First-principles data

| crystal | space group | system | method | remark | V/N [Å3/atom] | experiment |
|---|---|---|---|---|---|---|
| Mn3Ir13 | Amm2, #38 | - | PET-OMat-S (machine-learned potential) | not the ground state | 14.2 | - |
| C8H7SbTe2 | P21, #4 | ε_biax = -1.5% in the (001) plane | r²SCAN+D3(BJ) | - | 13.9 | - |
| Sr2Pd2Al | Fdd2, #43 | - | PET-OMat-S (machine-learned potential) | - | 25.1 | volume = 24.52 Å³/atom (293 K, diffraction) |
| Cu2FeAlO4 | P-31m, #162 | - | MACE-MPA-0 (machine-learned potential) | - | 11.2 | - |
| InRuNi2C | P4/mmm, #123 | - | PBEsol | - | 11.9 | - |
| RbPbI3 | R-3c | - | PET-OMat-S (machine-learned potential) | - | 49.2 | - |
| Mn4Pt2ZnCu | C222 | - | r2SCAN | - | 14.0 | - |
| MgCd2Hg2Se5 | C2, #5 | - | HSE06 | - | 28.6 | - |
| Hf4Ru3Zn | P4/mmm, #123 | under an applied pressure of 8 GPa | MACE-MPA-0 (machine-learned potential) | - | 16.6 | - |
| Y4SnTe4 | C2/m, #12 | ε_biax = +0.75% in the (100) plane | PBEsol | - | 31.4 | - |
| LiLuF4 | I41/a, #88 | initial structure: I41/a | PBEsol | - | 11.5 | - |
| Sr2AuP | R3m | - | r2SCAN | - | 31.9 | - |
| CS2 | P42/mnm | at 1.5 GPa | rVV10 | - | 22.5 | - |
| Ca2ScAgS4 | P2/m | -1.2% uniaxial strain along [100] | HSE06 | - | 21.0 | - |
| MgTaRu2 | P4/mmm, #123 | - | vdW-DF | - | 16.2 | - |
| C32H26N2O4 | P-1 | - | SevenNet-0+D3(BJ) (machine-learned potential) | doubtful: it relaxed to a cell whose proportions differ from the given one's by over 8% | 8.4 | volume = 8.84 Å³/atom (150 K, diffraction) |
| C6H14Se5 | C2, #5 | under an applied pressure of 3 GPa | rVV10 | - | 10.8 | - |
| C6H4BBrO2 | C2/c, #15 | ε_biax = -0.75% in the (001) plane | r²SCAN+D3(BJ) | - | 11.5 | unstrained C6H4BBrO2 (C2/c): volume = 12.09 Å³/atom (120 K, diffraction) |
| Mg2CdSn3O6 | Cm | - | MACE-MPA-0 (machine-learned potential) | - | 18.0 | - |
| TiRuCu | I4mm, #107 | - | MACE-MPA-0 (machine-learned potential) | - | 14.1 | - |
| C6H6N2O4S | Cc, #9 | - | r²SCAN+D3(BJ) | - | 10.0 | volume = 10.65 Å³/atom (291 K, diffraction) |
| AuCu4 | I4/mmm, #139 | - | PBEsol | - | 12.6 | - |
| HgS | R3m, #160 | - | MACE-MPA-0 (machine-learned potential) | - | 27.2 | HgS (F-43m): volume = 25.05 Å³/atom (diffraction) |
| SiSe | Cmc21, #36 | - | LDA | - | 22.8 | - |